DFT results

| formula | symmetry | case | expt. | theory | result |
|---|---|---|---|---|---|
| CuAlP2S6 | P21 | - | - | r²SCAN+rVV10 | mass per unit volume 2.88 g cm⁻³; formation energy with respect to competing phases -5 meV/atom; cohesive energy 3.90 eV atom⁻¹ |
| Fe7Au | Im-3m | - | - | r2SCAN meta-GGA | total magnetic moment per atom 2.47 μ_B/atom |
| Ca4ZrN4 | P-1 | - | - | the study of doping limits (r²SCAN, against HSE06's band edges) | upper limit of the Fermi level under n-type doping, measured down from the CBM -0.39 eV; p-type doping limit relative to the valence band maximum 0.78 eV |
| Ga2AlN3 | Imm2 | - | - | HSE06 hybrid DFT | smallest HSE06 direct gap between the first and second conduction bands near the band edge (up to 5 eV) 2.95 eV |
| wurtsalt ZnZrN2 | - | - | - | DD-r²SCANH with spin-orbit coupling | smallest vertical gap relative to the band gap Eg, both from DD-r2SCANH 0.71 eV |
| Mn3Ga2O8 | C2/m | (001) surface | - | r²SCAN+U+rVV10 | specific surface energy 1.13 J m-2 |
| Zr2CuGe4(170) slab | Cmcm | - | - | r2SCAN meta-GGA | specific surface energy 1.44 J m-2 |
| ZrGeTe | P4/nmm | - | - | rev-vdW-DF2 | total magnetic moment per atom 0.00 μ_B/atom |
| Hf3Al | P63/mmc | (20-21) surface | - | r2SCAN meta-GGA | work function φ 4.03 eV |
| ZrGeO4 | I41/a | - | - | HSE06 hybrid DFT | computed Eg (direct) 5.90 eV |
| Th3As4 | I-43d | start: HSE06 | band gap 0.43 eV (experimental value quoted from the Gmelin handbook) | G0W0 from HSE06 | min. Eg^dir (G0W0, HSE06 start) 0.81 eV; minimum direct gap minus fundamental gap (G0W0 on HSE06) 0.22 eV |
| MgPtIn | F-43m | (110) surface, slab: large | - | RPBE | DFT (RPBE) adsorption energy for Cl* -1.42 eV; ΔE_OH* (RPBE) -0.82 eV; Cl adsorption energy minus OH adsorption energy (RPBE) -0.60 eV |
| Mg8Hg7ZnSi16As32 | I-4 | - | - | r²SCANh | ΔHf -0.27 eV atom⁻¹ |
| NiAs-type aluminium arsenide | P63/mmc | - | AlAs (F-43m): shear modulus 42.4 GPa, Young's modulus 116 GPa | r2SCAN meta-GGA | modulus of elasticity in shear 42 GPa; Young's modulus (Y) 110 GPa |
| K2Pt3O8 | C2/m | - | - | r2SCAN meta-GGA | V/N 15.2 A^3/atom |
| BaPd2Zn3(11-21) slab | P6/mmm | - | - | r2SCAN meta-GGA | H2S adsorption energy ΔE_ads in the molecular state from r2SCAN -0.55 eV |